Crystal & Symmetry & Theory & Remark & Result & lab value \\
\hline
terbium manganite & #62 & r2SCAN0 & - & a 5.829 Å; unit cell dimension b 7.334 Å; length of lattice vector c 5.259 Å & a = 5.831, b = 7.403, c = 5.297 Å (diffraction, on the paper's own axes) \\
IrNb & #123 & DFT (PBEsol) & - & a 2.840 Å; length of lattice vector c 3.857 Å & a = 2.85, c = 3.861 Å (diffraction) \\
eitelite C₂MgNa₂O₆ & - & vdW-DF-cx & - & G (polycrystalline average) 37.6 GPa; isotropic modulus of elasticity E 95.4 GPa; polycrystalline Poisson's ratio ν 0.268; C11 172 GPa; C12 44.9 GPa; C13 29.2 GPa & - \\
AuLaSb₂ & #129 & r2SCAN+D3 & - & E_form -0.88 eV/atom & - \\
chalcopyrite copper thiogallate & #122 & optB88-vdW, under hydrostatic pressure & - & K0 77 GPa & bulk modulus 96 GPa \\
AgK₂S₄V & #70 & HSEsol & - & calculated smallest valence-to-conduction band separation at the same k-point 2.43 eV & - \\
C15 Rh₂Sm & - & DFT (PBE) & - & E_form -0.68 eV/atom & formation enthalpy -196.5 kJ/mol (direct synthesis calorimetry at 1273 K) \\
InPS₄ & #82 & optB86b-vdW & - & volume 24.1 Å³/atom & volume 23.87 Å³/atom (diffraction) \\
rhombohedral tetraboron carbide & #166 & rVV10 & - & a 5.651 Å; length of lattice vector c 12.112 Å & a = 5.598, c = 12.12 Å (boron carbide type) \\
B2 CdTm & - & vdW-DF2 & - & a 3.777 Å & a = 3.66 Å \\
eskolaite (chromium sesquioxide) & - & HSE06 hybrid DFT & - & volume 9.6 Å³/atom & volume 9.64 Å³/atom (298 K, diffraction) \\
double perovskite barium magnesium tungstate & - & HSEsol & of the electrons alone, at long wavelengths & index of refraction (n) 2.02; birefringence 0.000 & - \\
cubic zirconium(IV) carbide & - & SCAN & - & G (polycrystalline average) 171 GPa; isotropic modulus of elasticity E 412 GPa; polycrystalline Poisson's ratio ν 0.202; C11 475 GPa; C12 108 GPa; C13 108 GPa & shear modulus 164.5 GPa, Young's modulus 400 GPa (ceramic, typical value), Poisson's ratio 0.191, C11 472 GPa (rock salt, single crystal), C12 98.7 GPa (rock salt, single crystal) \\
FeOCl & Pmmn & vdW-DF2 & - & G (polycrystalline average) 21.1 GPa; isotropic modulus of elasticity E 53.6 GPa; polycrystalline Poisson's ratio ν 0.269; C11 109 GPa; C12 55.3 GPa; C13 14.9 GPa & - \\
α-TeO2 & P41212 & BEEF-vdW & - & calculated electronic band gap 2.91 eV & optical gap 3.75 eV (α) \\
B2 caesium bromide & - & PBE+D3 & of the electrons alone, at long wavelengths & index of refraction (n) 1.75; birefringence 0.000 & refractive index 1.669 (n infinity, electronic long-wavelength limit) \\
Rh₂SnTi & #139 & r2SCAN, corrected for spin-orbit coupling & - & E_form -0.78 eV/atom & - \\
infinite-layer LaNiO₂ & - & r2SCAN+D4 & - & C33 264 GPa; C44 48.5 GPa; C66 91.1 GPa & - \\
jalpaite Ag₃CuS₂ & - & MS2 & - & E_form 0.00 eV/atom & - \\
Ba₃Se₉Ta₂ & #14 & revPBE+D3 & - & E_form -1.28 eV/atom & - \\
9R-BaRuO3 & R-3m & r2SCANh & - & E_form -2.04 eV/atom & - \\
K2EuGeSe5 & P21/c & PBE+D3 & - & calculated smallest valence-to-conduction band separation at the same k-point 0.14 eV & band gap 1.84 eV (monoclinic) \\
SrHI3O9 & P21/c & AM05 & - & calculated smallest valence-to-conduction band separation at the same k-point 3.18 eV & - \\
δ-tantalum(III) nitride & #225 & r2SCAN+rVV10 & - & a 4.387 Å & a = 4.323 Å (cubic, powder) \\